GGA-PBEsol run on Cd6SSe3Te2 (Pm), bismuth-for-tellurium substitution (BiTe) (site 1 of 2), sublattice concentration 1/8 (remark: doubtful) finished: ΔE_sub = 1.77 eV
r²SCAN run on tantalum vanadium germanide TaVGe (P4/nmm), (100) surface plane, film 3.6 angstroms in thickness finished: E_vac − EF = 4.18 eV
HSE run on Ba2As (I4/mmm), (100) surface, 9.8 Å film finished: theoretical electronic band gap = 0.00 eV
HSE run on calcium nickel tungsten oxide Ca2NiWO6 (P2_1/c) finished: a-axis lattice constant = 5.387 Å, b lattice parameter = 5.546 Å, lattice parameter c = 9.354 Å; vs measured: a = 5.403 Å (295 K, neutron powder diffraction, on the paper's own axes)
r²SCAN run on Pb6STe5 (P-1), gallium-for-lead substitution (GaPb) (next to 1 S and 5 Te), sublattice concentration 1/12 finished: a-axis lattice constant = 4.513 Å, b lattice parameter = 7.941 Å, lattice parameter c = 11.95 Å, average bond length at the dopant site (6 nearest neighbors) = 3.147 Å, ΔV_atom/V_atom = -0.726 %
optB88-vdW run on strontium rhodium aluminum silicide SrRhAl4Si2 (P4/mmm) finished: DOS within ~0.4 eV of EF = 0.242 states/eV per atom
r²SCAN run on V-Rh-Ga compound V6RhGa (Pm-3), silver-for-rhodium substitution (Ag_{Rh}), sublattice concentration 1/4 finished: ΔE_sub = 2.75 eV
rigid-ion Morse (force field) run on SrMgO2 (P3121) finished: mean atomic volume = 15.8 Å³ per atom